ordered ZnS0.75Se0.25 (space group P3m1) / WC / calculated smallest valence-to-conduction band gap at the same k-point: 1.524 eV
D023 ZrAl3, under biaxial strain of -2% in the (001) plane / DFT (PBEsol) / DOS within ~0.2 eV of E_F: 0.246 states/eV per atom / elastic strain energy: 12.05 meV/atom / average of the two in-plane principal stresses (tension taken as positive): -5.929 GPa
WCoNi2Si8 (space group P2/m) / SevenNet-l3i5 (machine-learned potential) / G_VRH: 27.86 GPa / E_VRH: 78.51 GPa / Poisson's ratio (Hill): 0.409 / longitudinal wave speed c_L in a polycrystal: 5.581 km/s / speed of sound (shear waves, polycrystal): 2.190 km/s / Debye temperature from elastic wave velocities: 307.1 K
ordered Ga0.5Al0.5 (space group Cmmm) / DFT (PBEsol) / atomic volume: 17 Å3/atom
zinc blende AlP / GFN1-xTB (tight binding) / Vickers hardness (empirical model): 5.739 GPa / longitudinal wave speed c_L in a polycrystal: 7.343 km/s / speed of sound (shear waves, polycrystal): 4.121 km/s / Debye temperature from elastic wave velocities: 491.0 K; vs observed: Knoop hardness = 500 kgf/mm² (zincblende), Debye temperature = 687 K (300 K)
2H-CuInO2 / DFT (PBEsol) / speed of sound (shear waves, polycrystal): 2.394 km/s / Debye temperature from elastic wave velocities: 336.2 K
GaAl2BN4 (space group Pmm2) / vdW-DF-C09 / hole conductivity effective mass (directional harmonic mean): 2.193 m_e
CrNbSe4 (space group Cmmm) / DFT (PBEsol) / DOS within ~0.2 eV of E_F: 0.539 states/eV per atom / near-E_F spin polarization: 30.17 % / largest atomic spin magnetic moment: 2.312 Bohr magnetons
TiN (space group P63/mmc) / DFT (PBE) / elastic constant C33: 628.2 GPa / elastic constant C44: 82.73 GPa / Poisson's ratio (Hill): 0.277 / longitudinal wave speed c_L in a polycrystal: 9.388 km/s / speed of sound (shear waves, polycrystal): 5.214 km/s / Debye temperature from elastic wave velocities: 812.0 K; vs observed: TiN (B1, Fm-3m): Debye temperature = 636 K (calorimetric, computed per mole of metal atoms, not per mole of all atoms, low-temperature specific heat); TiN (Fm-3m): Poisson's ratio = 0.25, longitudinal speed of sound = 9.4 km/s (Brillouin scattering), transverse speed of sound = 5.72 km/s (Brillouin scattering)
rhombohedral BaTiO3 (space group R3m) / DFT-LDA (remark: without LO-TO splitting) / ω_max(Γ): 511 cm⁻¹; vs observed: highest zone-centre phonon = 522 cm⁻¹ (single crystal, Raman scattering)
LuGdIn2 (space group Fm-3m) / r2SCAN meta-GGA (remark: doubtful) / DOS within ~0.2 eV of E_F: 0.494 states/eV per atom / near-E_F spin polarization: -2.69 %
WSb (space group P63/mmc), keeping the CrSb lattice / DFT (PBE) / calculated VBM–CBM gap: 0.0 eV
VMoO5 (space group I4mm) / revPBE / ΔH_f: -1.9 eV per atom
ordered Si0.5Ge0.5 (space group P-6m2) / GFN1-xTB (tight binding) / atomic volume: 23 Å3/atom
ordered Zr0.75Ti0.25N (space group R-3m) / DFT (PBE) / DOS within ~0.2 eV of E_F: 0.339 states/eV per atom
ordered Na0.5Li0.5GaSe2 (space group C2221), uniaxial strain ε = +1.5% along [010] / DFT-LDA / calculated VBM–CBM gap: 1.7 eV